DFT results

- CuPt-ordered InP₀.₅As₀.₅, +1% biaxial strain in the (0001) plane: MACE-MPA-0 (machine-learned potential) V/N 28 Å^3/atom
- ordered Ga₀.₅Al₀.₅N (space group P3m1), -0.75% uniaxial strain along [11-20]: HSE06@PBE calculated min. direct gap 4.384 eV
- Pd₃Pt₃GeSi₂ (space group P-6): WC density of states within about 0.2 eV of the Fermi energy 0.207 states/eV per atom
- elpasolite (dipotassium sodium aluminum hexafluoride), -0.75% biaxial strain in the (111) plane: GLLB-SC (remark: doubtful) harmonic mean of the directional hole effective masses 5.705 m0
- CsCl-type rubidium bromide, +2.25% uniaxial strain along [110], other dimensions held: PW91 calculated band gap Eg 4.1 eV; vs experiment: unstrained RbBr (Fm-3m): band gap = 7.5 eV (at an uncertain temperature)
- CaTa2O6 (space group P42/mnm): MACE-MPA-0 (machine-learned potential) G_VRH 80.58 GPa, Hill-averaged Young's modulus 209.3 GPa, C11 241.3 GPa, C12 142.7 GPa, C13 106.5 GPa, C33 379.3 GPa
- NbMo (space group Pm-3m): vdW-DF-cx (remark: without LO-TO splitting) top zone-centre optical mode 260 cm-1
- AlBNAs (space group P-6m2), +1% biaxial strain in the (0001) plane, other dimensions held: PBE+D3(BJ) calculated band gap Eg 0.5 eV
- LaCrGe₃ (space group P6₃/mmc), +3% biaxial strain in the (11-20) plane: DFT-r2SCAN density of states within about 0.2 eV of the Fermi energy 0.393 states/eV per atom, spin polarisation near the Fermi level 31.86 %, largest on-site spin moment 2.808 μB; vs experiment: unstrained LaCrGe3 (hexagonal BaNiO3-type, P63/mmc): ordered moment = 1.22 μB (for Cr, neutron diffraction)
- InGaO3 (space group I4/mcm): PBE0@PBE calculated min. direct gap 2.344 eV; vs experiment: InGaO3 (β-Ga2O3 type, C2/m): band gap = 3.3 eV (approximate)
- Pb₂RuSnO₆ (space group P4/mmm), at 15 GPa: DFT-PBEsol density of states within about 0.2 eV of the Fermi energy 0.407 states/eV per atom, spin polarisation near the Fermi level 5.89 %, largest on-site spin moment 0.185 μB
- MoPt (space group P-6m2): PW91 V/N 16 Å^3/atom
- cristobalite-type germanium(IV) oxide (space group P4₁2₁2), +2.4% biaxial strain in the (001) plane, other dimensions held: DFT (LDA) calculated min. direct gap 3.620 eV; vs experiment: unstrained GeO2 (rutile, P42/mnm): band gap = 4.68 eV (10 K, optical absorption)
- La2NiSiSe6 (space group P4/mmm): DFT-PBEsol mass per unit volume 6.372 g/cm3, average nearest-neighbor distance ⟨dNN⟩ 2.549 Å, cell length a 4.766 Å, lattice parameter c 9.621 Å, average distance from the Se site to its 2 nearest neighbors 2.390 Å
- Ba₃SrNb₂O₉ (space group P-3m1), +2% uniaxial strain along [0001]: HSE06@PBE calculated min. direct gap 4.968 eV
- TiNb₄Ru₅ (space group P4/mmm): PET-OMat-S (machine-learned potential) C44 61.10 GPa, Poisson's ratio from the Hill-averaged bulk and shear moduli 0.373, speed of sound (longitudinal, polycrystalline) 5.587 km/s, polycrystalline transverse sound velocity 2.513 km/s, elastic-constant Debye temperature TD 336.4 K